Formula, Symmetry, Case, Method, Ionization potential [eV], experiment
wurtzite OZn(10-10), -, 8.5 Å slab, PBE, 5.83, ionisation energy 7.82 eV ((10-10) face)
AlGaN2(11-20), "P3m1, #156", 9.4 Å slab, vdW-DF, 5.86, -
Ge2PBr, Pmn21, "sheet, 2 layers", r²SCAN, 5.66, -
O4SiSn(010), "Cmmm, #65", 12.9 Å slab, PBE, 7.24, -
Bi2O2Te(101), "I4/mmm, #139", 11.4 Å slab, r²SCAN, 4.13, -
β-GaSe, -, "two-dimensional (2D) nanosheet, 1-layer", optB86b-vdW, 6.01, GaSe (P-6m2): ionisation energy 5.4 eV (ultraviolet photoemission in ultrahigh vacuum)
anatase O2Ti(110), -, 6.7 Å slab, PBE, 6.49, "O2Ti (anatase, I41/amd): ionisation energy 7.3 eV (valence band maximum relative to vacuum)"
I-Cu2S4W, -, "two-dimensional (2D) nanosheet, 1-layer", r²SCAN+rVV10, 5.87, -
Hf2S5SeZr, -, two-dimensional (2D) nanosheet, PBEsol, 6.16, -
Al4PAs2Sb, P3m1, "(11-20) surface, 8.2 Å film", PBE, 5.18, -
AgNaO4Sc2(010), "C2/m, #12", 4.8 Å slab, LDA, 4.17, -
GeO8SnTi2(001), "Immm, #71", 9.8 Å slab, PBEsol, 7.19, -